| Compound | Symmetry | Case | observed | Functional | Remark | Result |
|---|---|---|---|---|---|---|
| intermetallic Sr2Ca2Mg | I4/mmm | (1 1 0) facet, 5.9 Å thick film | - | r²SCAN | - | average distance from each atom to its closest neighbor 3.531 Å; z_max − z_min of the slab's atomic positions 3.092 Å; smallest interatomic separation 3.452 Å |
| lanthanum ruthenium telluride (La3RuTe) | C2/m | iodine replacing tellurium (I_{Te}), 1/6 substitution | - | vdW-DF2 | doubtful: the cells may differ in a second way, such as a distortion that only some of them made, so their differences needn't come from the stated change | density of states within about 0.4 eV of the Fermi energy 0.759 states/eV per atom |
| BaCaO2 | P-6m2 | - | - | HSEsol | - | calculated electronic band gap 4.01 eV |
| Cd2STe | R3m | (11-20) surface, 8.7 Å film | - | HSE | - | calculated smallest valence-to-conduction band gap at the same k-point 2.248 eV |
| indium aluminum arsenide (In5Al2As7) | I-4m2 | mercury replacing indium (Hg_{In}) (site 1 of 3), 1/10 substitution | - | r²SCAN | doubtful | net spin magnetic moment per cell 0.333 μB; maximum local spin moment 0.063 μB |
| BeCN2 | I-42d | (1 1 0) facet, 5.4 Å thick film | - | DFT-LDA | - | ionization energy 6.63 eV |
| MgYbGa4 | P-6m2 | - | - | HSE | doubtful: it includes the strain energy of another functional's geometry | formation energy from the elements -0.38 eV/atom |
| nickel copper telluride (NiCuTe) | F-43m | - | - | DFT-LDA | doubtful: it includes the strain energy of another functional's geometry | formation energy from the elements 0.00 eV/atom |
| intermetallic HfMoGa6 | P4/mmm | tantalum replacing hafnium (Ta_{Hf}), 1/4 substitution | - | r²SCAN | - | density of states within about 0.4 eV of the Fermi energy 0.374 states/eV per atom |
| V3Pd4 | P6/mmm | - | - | GGA-PBEsol | - | density of states within about 0.4 eV of the Fermi energy 0.889 states/eV per atom |
| LaAuIn | - | (001) film, about 12 Å thick (on the ordered crystal's own axes), with Sr for the outermost La | - | AM05 | - | electron work function 1.89 eV |
| intermetallic PdCuIn4 | I422 | (1 0 0) facet, 6.6 Å thick film | - | GGA-PBEsol | - | calculated electronic band gap 0.00 eV |
| chalcopyrite silver aluminium diselenide | - | cobalt replacing aluminum (Co_{Al}), dopant: Co, 10% | undoped AgAlSe2 (I-42d): band gap = 2.55 eV | HSE | doubtful: the moment doesn't fit the electron count, so bands are partly filled on this k-mesh | calculated largest gap near EF 2.033 eV; calculated HOMO-LUMO gap 0.000 eV; net spin magnetic moment per cell 3.759 μB; maximum local spin moment 2.540 μB |
| kesterite-type copper zinc tin selenide | - | hafnium replacing copper (Hf_{Cu}) (site 1 of 2), 1/10 substitution | undoped Cu2ZnSnSe4 (tetragonal (kesterite or stannite), I-4): band gap = 0.95 eV (300 K, spectroscopic ellipsometry) | HSE | doubtful | calculated largest gap near EF 0.456 eV |
| wurtzite-derived Mg2PN3 | - | arsenic replacing phosphorus (As_{P}), dopant: As, 25% | undoped Mg2PN3 (Cmc21): band gap = 5.3 eV (powder, N K-edge X-ray emission and absorption spectroscopy) | HSE | - | calculated largest gap near EF 4.783 eV; calculated HOMO-LUMO gap 4.783 eV |
| Sc8Ge3BiTe4 | R-3m | silicon replacing germanium (Si_{Ge}), 1/6 substitution | - | r²SCAN | - | density of states within about 0.4 eV of the Fermi energy 0.252 states/eV per atom |